Simulation summary

DFT-PBEsol predicts that TaMnIrAl (F-43m) has a polycrystalline longitudinal sound velocity of 5.608 km s⁻¹, a polycrystalline shear wave velocity of 3.094 km s⁻¹ and a Debye temperature from elastic constants of 427.3 K. DFT-PBEsol gives VOsPt2 (P4/mmm) a polycrystalline longitudinal sound velocity of 5.453 km s⁻¹, a polycrystalline shear wave velocity of 3.102 km s⁻¹ and a Debye temperature from elastic constants of 425.3 K. DFT-r2SCAN predicts that TiAl3N4 (Pm-3m) has a polycrystalline longitudinal sound velocity of 11.28 km s⁻¹, a polycrystalline shear wave velocity of 6.968 km s⁻¹ and a Debye temperature from elastic constants of 1114 K. PET-OMAD-S (machine-learned potential) predicts that rock-salt SnAs (Fm-3m) (at 3 GPa) has a polycrystalline longitudinal sound velocity of 4.165 km s⁻¹, a polycrystalline shear wave velocity of 2.097 km s⁻¹ and a Debye temperature from elastic constants of 248.5 K. In the lab, SnAs (Fm-3m) at ambient pressure shows a Debye temperature of 204 K (single crystal, calorimetric, T^3 term of low-temperature specific heat). DFT-PBEsol predicts that Hf3Nb3Au2 (R32) has a polycrystalline longitudinal sound velocity of 4.551 km s⁻¹, a polycrystalline shear wave velocity of 2.476 km s⁻¹ and a Debye temperature from elastic constants of 311.4 K. DFT-PBEsol predicts that CsRbTlInTe2 (Pm) has a polycrystalline longitudinal sound velocity of 2.053 km s⁻¹, a polycrystalline shear wave velocity of 1.063 km s⁻¹ and a Debye temperature from elastic constants of 102.1 K. DFT-PBEsol predicts that CoPt2Cu (P4/mmm) has a polycrystalline longitudinal sound velocity of 4.801 km s⁻¹, a polycrystalline shear wave velocity of 2.499 km s⁻¹ and a Debye temperature from elastic constants of 353.0 K. DFT-PBEsol gives MnPtNi2 (P4/mmm) a polycrystalline longitudinal sound velocity of 5.305 km s⁻¹, a polycrystalline shear wave velocity of 2.877 km s⁻¹ and a Debye temperature from elastic constants of 416.3 K. DFT-PBEsol predicts that Zr4Ti2AgIn (Pm) has a polycrystalline longitudinal sound velocity of 5.079 km s⁻¹, a polycrystalline shear wave velocity of 2.762 km s⁻¹ and a Debye temperature from elastic constants of 340.0 K. DFT-PBEsol gives NbW2CN2 (Amm2) a polycrystalline longitudinal sound velocity of 7.160 km s⁻¹, a polycrystalline shear wave velocity of 4.158 km s⁻¹ and a Debye temperature from elastic constants of 630.2 K. SevenNet-l3i5 (machine-learned potential) gives KSrAs (F-43m) a polycrystalline longitudinal sound velocity of 3.498 km s⁻¹, a polycrystalline shear wave velocity of 1.838 km s⁻¹ and a Debye temperature from elastic constants of 183.2 K. PET-OMat-S (machine-learned potential) predicts that Pt6GaSb (Fm-3m) has a polycrystalline longitudinal sound velocity of 3.807 km s⁻¹, a polycrystalline shear wave velocity of 1.583 km s⁻¹ and a Debye temperature from elastic constants of 211.0 K. DFT-PBEsol predicts that Cr2Sn3Ge (Amm2) (remark: doubtful: it relaxed to a cell whose proportions differ from the given one's by over 8%) has a polycrystalline longitudinal sound velocity of 4.950 km s⁻¹, a polycrystalline shear wave velocity of 2.839 km s⁻¹ and a Debye temperature from elastic constants of 364.1 K. vdW-DF-cx gives Rb2NaMgF6 (Fm-3m) a polycrystalline longitudinal sound velocity of 4.388 km s⁻¹, a polycrystalline shear wave velocity of 2.498 km s⁻¹ and a Debye temperature from elastic constants of 329.3 K. DFT-PBEsol gives Co2CuAl (I4/mmm) a polycrystalline longitudinal sound velocity of 5.878 km s⁻¹, a polycrystalline shear wave velocity of 2.842 km s⁻¹ and a Debye temperature from elastic constants of 425.0 K. MACE-MPA-0 (machine-learned potential) gives W6IrNi (Pm-3) a polycrystalline longitudinal sound velocity of 5.066 km s⁻¹, a polycrystalline shear wave velocity of 2.478 km s⁻¹ and a Debye temperature from elastic constants of 335.4 K. DFT-PBEsol gives CaIrAu (Imma) a polycrystalline longitudinal sound velocity of 4.082 km s⁻¹, a polycrystalline shear wave velocity of 2.083 km s⁻¹ and a Debye temperature from elastic constants of 261.0 K. DFT-PBEsol gives In2Al2PSb3 (Pmm2) a polycrystalline longitudinal sound velocity of 4.289 km s⁻¹, a polycrystalline shear wave velocity of 2.342 km s⁻¹ and a Debye temperature from elastic constants of 252.4 K. PET-MAD-S 1.6 (machine-learned potential) gives NaCdBi (F-43m) a polycrystalline longitudinal sound velocity of 2.944 km s⁻¹, a polycrystalline shear wave velocity of 1.627 km s⁻¹ and a Debye temperature from elastic constants of 174.2 K. PET-OMAD-S+D3(BJ) (machine-learned potential) predicts that Sr3PBr3 (Pm-3m) has a polycrystalline longitudinal sound velocity of 4.131 km s⁻¹, a polycrystalline shear wave velocity of 2.364 km s⁻¹ and a Debye temperature from elastic constants of 247.5 K. DFT-r2SCAN predicts that MoP (molybdenum phosphide) (P6_3/mmc) has a polycrystalline longitudinal sound velocity of 7.741 km s⁻¹, a polycrystalline shear wave velocity of 4.655 km s⁻¹ and a Debye temperature from elastic constants of 629.1 K. Experimentally, MoP (hexagonal WC-type, P-6m2) has a Debye temperature of 573 K (single crystal, calorimetric, specific heat). DFT-PBEsol predicts that ordered InP0.8As0.2 (Imm2) has a polycrystalline longitudinal sound velocity of 4.624 km s⁻¹, a polycrystalline shear wave velocity of 2.509 km s⁻¹ and a Debye temperature from elastic constants of 281.6 K. PET-MAD-S 1.6 (machine-learned potential) gives La3CAs (Pm-3m) a polycrystalline longitudinal sound velocity of 4.279 km s⁻¹, a polycrystalline shear wave velocity of 2.404 km s⁻¹ and a Debye temperature from elastic constants of 267.9 K. MACE-MPA-0 (machine-learned potential) predicts that BSiGeP (Cc) has a polycrystalline longitudinal sound velocity of 6.978 km s⁻¹, a polycrystalline shear wave velocity of 3.715 km s⁻¹ and a Debye temperature from elastic constants of 492.0 K. MACE-MPA-0 (machine-learned potential) gives ScHfIrPd (F-43m) a polycrystalline longitudinal sound velocity of 4.080 km s⁻¹, a polycrystalline shear wave velocity of 1.701 km s⁻¹ and a Debye temperature from elastic constants of 219.7 K. DFT-r2SCAN predicts that Ga4As3Bi (P-43m) has a polycrystalline longitudinal sound velocity of 4.347 km s⁻¹, a polycrystalline shear wave velocity of 2.537 km s⁻¹ and a Debye temperature from elastic constants of 287.0 K. DFT-PBEsol predicts that K2NaBi (F-43m) has a polycrystalline longitudinal sound velocity of 2.594 km s⁻¹, a polycrystalline shear wave velocity of 1.424 km s⁻¹ and a Debye temperature from elastic constants of 145.4 K. PET-MAD-S 1.6 (machine-learned potential) predicts that LiBeZrAu (F-43m) has a polycrystalline longitudinal sound velocity of 4.132 km s⁻¹, a polycrystalline shear wave velocity of 1.552 km s⁻¹ and a Debye temperature from elastic constants of 210.8 K. DFT-PBEsol predicts that ordered CdTe0.5Se0.5 (P-4m2) has a polycrystalline longitudinal sound velocity of 3.382 km s⁻¹, a polycrystalline shear wave velocity of 1.585 km s⁻¹ and a Debye temperature from elastic constants of 168.7 K. PET-OMAD-S (machine-learned potential) gives SiN2 (Pa-3) a polycrystalline longitudinal sound velocity of 13.66 km s⁻¹, a polycrystalline shear wave velocity of 8.940 km s⁻¹ and a Debye temperature from elastic constants of 1501 K. DFT-PBEsol predicts that Ni5Pt3Al2 (Pm) has a polycrystalline longitudinal sound velocity of 5.069 km s⁻¹, a polycrystalline shear wave velocity of 2.420 km s⁻¹ and a Debye temperature from elastic constants of 350.2 K. PET-OMAD-S (machine-learned potential) predicts that NaCl-type cadmium selenide has a polycrystalline longitudinal sound velocity of 3.868 km s⁻¹, a polycrystalline shear wave velocity of 2.064 km s⁻¹ and a Debye temperature from elastic constants of 243.8 K. Experimentally, CdSe (P63mc) has a longitudinal speed of sound of 3.57 km/s (single crystal, low temperature, resonant Brillouin scattering), a transverse speed of sound of 1.622 km/s (polycrystal, 295 K, ultrasonic pulse-echo) and a Debye temperature of 181 K.